rSCAN predicts that the (100) surface of tetragonal ordered Hf<sub>0.5</sub>Ti<sub>0.5</sub>O<sub>2</sub> (I-4m2) (film 5.8 angstroms in thickness) has a valence band maximum below the vacuum level of 6.95 eV.

GGA-PBE gives the (110) surface of zinc-blende ZnS (F-43m) (7.6 Å film) a valence band maximum below the vacuum level of 6.04 eV. When it is measured, the ionisation energy is 7.5 eV ((110) face, photoemission).

r2SCAN meta-GGA gives a nanosheet of S<sub>2</sub>Si a valence band maximum below the vacuum level of 6.86 eV.

PBE+D3(BJ) gives a nanosheet of monoclinic GaSb<sub>3</sub>Se<sub>4</sub>Te<sub>2</sub> (Cm) (2 ML) (remark: doubtful) a valence band maximum below the vacuum level of 4.36 eV.

rev-vdW-DF2 predicts that a sheet of MoO3-II (P21/m) (2 layers) has a valence band maximum below the vacuum level of 8.68 eV. As measured, MoO3 (Pnma) has an ionisation energy of 9.5 eV.

HSE06 hybrid DFT predicts that the S<sub>Br</sub> defect in a sheet of AuBr (substitution level 1/18) has a valence band maximum below the vacuum level of 5.73 eV.

HSE06@PBE gives a (10-10) film of GaAs (about 10 Å thick, with Sb for the outermost As) a valence band maximum below the vacuum level of 4.41 eV.

optB86b-vdW gives the (001) surface of CaCl2-type CaBr2 (Pnnm) (10.8 Å film) a valence band maximum below the vacuum level of 6.55 eV.

PW91 gives the (11-20) surface of CdHgTe2 (P3m1) (7.0 Å film) a valence band maximum below the vacuum level of 5.35 eV.

GGA-PBE predicts that the (100) surface of monoclinic O<sub>3</sub>SnZn (C2/m) (film 12.6 angstroms in thickness) has a valence band maximum below the vacuum level of 6.14 eV.

GGA-PBE predicts that the (110) surface of HgZnO2 (Cmmm) (6.1 Å film) has a valence band maximum below the vacuum level of 5.48 eV.

HSE06@PBE predicts that the (001) surface of rock-salt NY (Fm-3m) (film 7.3 angstroms in thickness) has a valence band maximum below the vacuum level of 3.89 eV.